First-principles data

LuGaB2O6 (R-3), (0001) in-plane biaxial strain of +3% / MVS / mean electron effective mass 0.54 m_e
ordered Ag2GeS2Te0.5Se0.5 (Cm), (001) in-plane biaxial strain of +1% / r2SCAN / mean electron effective mass 0.14 m_e
SrMg2As2O8 (P-3) / r2SCAN / mean electron effective mass 0.47 m_e
Na2InBiBr6 (R3) / PBEsol (remark: doubtful) / mean electron effective mass 0.79 m_e
Ge2H2Cl4 (P21/c) / HSE06+D3 / mean electron effective mass 2.23 m_e
YHI2 (P63/mmc) / LDA / mean electron effective mass 0.69 m_e
CAl4Br6O (R3m) / r2SCAN+D3(BJ) / mean electron effective mass 0.88 m_e
sphalerite-type CdSe, under uniaxial strain of +2.25% in the [111] direction, other dimensions fixed / r2SCAN / mean electron effective mass 0.09 m_e; vs measured: CdSe (F-43m): electron mass 0.119 m_e (film, doped, 10.5 nm, 4.2 K, cyclotron resonance)
Pb4GeS2Se3 (R-3m) / r2SCAN (remark: doubtful) / mean electron effective mass 0.15 m_e
GeGaSbSe (P3m1) / SCAN / mean electron effective mass 0.17 m_e
HP1-SiS2, [010], [100] shear strain component = +2.4% / r2SCAN+rVV10 / mean electron effective mass 0.65 m_e
epsilon-TeI4 / rev-vdW-DF2 / mean electron effective mass 1.05 m_e
GaTaO4 (Cmmm) / PBEsol / mean electron effective mass 0.60 m_e
Ga2Al4P3Sb3 (P-4m2), (001) in-plane biaxial strain of -2.4% / TASK / mean electron effective mass 0.27 m_e
SnGeO3 (P-31m) / r2SCAN+rVV10 / mean electron effective mass 0.50 m_e
Pb2AlTaO6 (P4/mmm) / r2SCAN (remark: doubtful) / mean electron effective mass 0.44 m_e